DFT results

tetragonal hafnium(IV) oxide by DFT (PBE) (remark: without LO-TO splitting) -> ω_max(Γ) 651 cm^-1 [expt.: HfO2 (P21/c): highest zone-centre phonon 773 cm⁻¹ (Raman scattering)]
Sn3Ge2C (space group P3m1) by PET-OMat-S (machine-learned potential) (remark: without LO-TO splitting) -> ω_max(Γ) 639 cm^-1
intermetallic Zn7Cu3 (space group C2) by PET-OMat-S (machine-learned potential) (remark: without LO-TO splitting) -> ω_max(Γ) 225 cm^-1
niobium tungsten molybdenum silicide (NbWMo2Si8) (space group I-4m2) by PET-OMAD-S (machine-learned potential) (remark: without LO-TO splitting) -> ω_max(Γ) 406 cm^-1
indium gallium telluride (In3GaTe4) (space group Cmmm) by DFT (PBEsol) (remark: without LO-TO splitting) -> ω_max(Γ) 129 cm^-1
intermetallic GaAl2 (space group P-3m1) by DFT (PBEsol) (remark: without LO-TO splitting) -> ω_max(Γ) 270 cm^-1
hcp elemental rubidium by DFT (PBEsol) (remark: without LO-TO splitting) -> ω_max(Γ) 48 cm^-1
rorisite (CaFCl) by PET-OMat-S (machine-learned potential) (remark: without LO-TO splitting) -> ω_max(Γ) 328 cm^-1
w-BN (space group P63mc), +2.4% biaxial strain in the (0001) plane, other dimensions held by non-SCC DFTB (tight binding) (remark: without LO-TO splitting) -> ω_max(Γ) 926 cm^-1 [expt.: unstrained BN (hexagonal, P63/mmc): highest zone-centre phonon 1370 cm⁻¹ (Lorentz oscillator parameters from literature infrared data)]
lithium gold chloride (LiAuCl2) (space group Amm2) by SevenNet-l3i5 (machine-learned potential) (remark: doubtful: it relaxed to a cell whose proportions differ from the given one's by over 8%; without LO-TO splitting) -> ω_max(Γ) 269 cm^-1
GeSiO4 (space group Cmmm), +3.38% shear deformation between [001] and [100] by DFT (PBEsol) (remark: without LO-TO splitting) -> ω_max(Γ) 873 cm^-1
cubic zirconium(III) nitride by r2SCAN meta-GGA (remark: without LO-TO splitting) -> ω_max(Γ) 490 cm^-1
zinc-blende indium monophosphide (space group F-43m), -2.25% uniaxial deformation along [110] by optB88-vdW (remark: without LO-TO splitting) -> ω_max(Γ) 292 cm^-1 [expt.: unstrained InP (zinc blende, F-43m): highest zone-centre phonon 302 cm⁻¹ (confocal micro-Raman)]
Cs2AuSbI6 (space group P4/mmm) by PET-MAD-S 1.6 (machine-learned potential) (remark: without LO-TO splitting) -> ω_max(Γ) 122 cm^-1
hcp Ta (space group P63/mmc) by DFT (PBE) (remark: without LO-TO splitting) -> ω_max(Γ) 185 cm^-1
PtSe2, sheet by DFT (PBEsol) (remark: without LO-TO splitting) -> ω_max(Γ) 230 cm^-1
Ni2Zn2SbAs (space group P4mm), -0.5% uniaxial strain along [001] by DFT (PBEsol) (remark: without LO-TO splitting) -> ω_max(Γ) 237 cm^-1
Cr2WMoPb4O12 (space group I4/mmm) by MACE-MPA-0 (machine-learned potential) (remark: not the ground state; without LO-TO splitting) -> ω_max(Γ) 842 cm^-1
rubidium nickel trichloride (space group P63/mmc), (0001) plane strained biaxially by -2.25% by r2SCAN meta-GGA (remark: without LO-TO splitting) -> ω_max(Γ) 297 cm^-1
HfSeO5 (space group Pnma) by SevenNet-l3i5 (machine-learned potential) (remark: without LO-TO splitting) -> ω_max(Γ) 966 cm^-1
AuCu2 (space group Fd-3m) by DFT (PBE) (remark: without LO-TO splitting) -> ω_max(Γ) 336 cm^-1
hcp Mg (space group P63/mmc), at 4 GPa by DFT (PBE) (remark: without LO-TO splitting) -> ω_max(Γ) 274 cm^-1 [expt.: Mg (hcp, P63/mmc) at ambient pressure: highest zone-centre phonon 7.23 THz (290 K, Γ3+ mode, from force-constant fit to measured phonon data)]
GaBAsSb (space group R3m) by MACE-MPA-0 (machine-learned potential) (remark: without LO-TO splitting) -> ω_max(Γ) 488 cm^-1
Pd2Si (space group P63/mmc) by PET-OMat-S (machine-learned potential) (remark: without LO-TO splitting) -> ω_max(Γ) 321 cm^-1
PbSnSSe (space group Pmm2), -0.75% biaxial strain in the (001) plane by PET-OMat-S (machine-learned potential) (remark: without LO-TO splitting) -> ω_max(Γ) 161 cm^-1
Sn2GeSiO8 (space group Pmmm) by SevenNet-l3i5 (machine-learned potential) (remark: without LO-TO splitting) -> ω_max(Γ) 802 cm^-1
lutetium orthoniobate (space group P-4m2) by DFT (PBEsol) (remark: without LO-TO splitting) -> ω_max(Γ) 643 cm^-1
cadmoselite (cadmium(II) selenide) by DFT (PBEsol) (remark: without LO-TO splitting) -> ω_max(Γ) 184 cm^-1
PtNiCu2 (space group Pmm2) by MACE-MPA-0 (machine-learned potential) (remark: without LO-TO splitting) -> ω_max(Γ) 225 cm^-1
Pb4SeSTe2 (space group P2/m) by DFT (PBE) (remark: without LO-TO splitting) -> ω_max(Γ) 149 cm^-1
Ge3Si (space group P63mc), (0001) plane strained biaxially by -1.6% by DFT (PBEsol) (remark: without LO-TO splitting) -> ω_max(Γ) 410 cm^-1
zirconium niobium molybdenum nitride (ZrNbMo2N4) (space group P2/m) by DFT (PBEsol) (remark: without LO-TO splitting) -> ω_max(Γ) 608 cm^-1